Simulation summary

RuCoNi2Si8 in P2/m, -3% biaxial strain in the (001) plane / DFT (LDA) / maximum first-shell Si–neighbour separation r$_{max}$: 2.965 Å / strain component in the direction normal to (001): 3.113 %
ZnS in P6$_{3}$mc, hexagonal, -2% biaxial strain in the (0001) plane / PET-OMat-S (machine-learned potential) / strain energy: 7.673 meV/atom / average in-plane normal stress (+ tensile, − compressive): -3.112 GPa
LiMnO2 in Pmmn, +1.5% biaxial strain in the (010) plane / hybrid DFT (HSE06) (remark: doubtful: differences from other cells or methods may come from unequal k-meshes, smearings or other settings) / maximum local spin moment: 3.273 μ_B; vs lab value: LiMnO2 (Pmmn): ordered moment = 3.69 μB (for Mn, at 11 K, by neutron diffraction, on a powder)
MgZnO2 in Pm, -1% biaxial strain in the (010) plane / PET-OMat-S (machine-learned potential) / mean atomic volume: 12.2 A^3/atom
rock-salt ZrN, +2.4% biaxial strain in the (001) plane / DFT (PBEsol) / min. optical phonon freq. at Γ (imag. as negative): 435.4 cm⁻¹
K3CoF6 in Fm-3m, +4.5% biaxial strain in the (001) plane / DFT (PBEsol) (remark: doubtful: the gap is so narrow that the bands may be crossed or inverted) / theoretical E$_{g}$: 0.04 eV
WSiC$_{2}$ in P3m1, trigonal, +0.5% uniaxial strain along [11-20] / DFT (PBEsol) / mean atomic volume: 11.5 A^3/atom
ordered MoS$_{0.5}$Se$_{1.5}$ in P3m1, trigonal, +2.4% uniaxial strain along [0001] / GFN1-xTB (tight binding) (remark: doubtful: it relaxed to a cell whose proportions differ from the given one's by over 8%) / electron effective mass: 0.89 m_e
MoSTe, nanosheet, +1% biaxial strain in its plane / DFT (PBE) (remark: without LO-TO splitting) / highest-frequency Γ mode without LO–TO splitting: 398 cm⁻¹
In2GeSiO7 in Cm / r2SCAN+D3(BJ)-ATM / electron effective mass: 0.32 m_e
Zn$_{3}$Pt$_{3}$Sb$_{2}$ in Pmm2, orthorhombic / optB88-vdW (remark: doubtful: it relaxed to a cell whose proportions differ from the given one's by over 8%) / ΔH$_{f}$: -0.11 eV per atom
CuCdO$_{2}$ in P3m1, trigonal / rSCAN / density of electronic states g(E) within roughly 0.2 eV on either side of the Fermi level: 0.455 states/eV per atom / spin polarization near E$_{F}$: -77.67 % / maximum local spin moment: 0.626 μ_B